DFT results

According to r2SCAN, a (0001)-oriented surface of La3PdAl3Ge2 (No. 189) (terminated by La3Pd over Al3Ge2 and, on the other side, terminated by Al3Ge2 over La3Pd) has a surface energy γ̄ (mean of top and bottom surfaces) of 1.53 J/m² and a mean tensile surface stress averaged over in-plane directions of 2.0 N/m.
According to r²SCAN+rVV10 with HSE06 band edges, C vacancy in C15H15NO8 (P-1) (site 2i at 0.33 0.38 0.08, in equilibrium with the phases into which the crystal would decompose) has a defect formation energy of the 0 charge state for EF at the valence band edge of 0.23 eV.
Experiment gives GdIr2 (Fd-3m) a formation enthalpy of -210 kJ/mol (powder, direct synthesis calorimetry). According to r2SCAN, C15 GdIr2 has a formation enthalpy of -0.83 eV atom⁻¹.
According to r2SCAN, a (001)-oriented surface of K2VO2F3 (No. 62) (terminated by K over F) has a γ_surf of 0.22 J/m².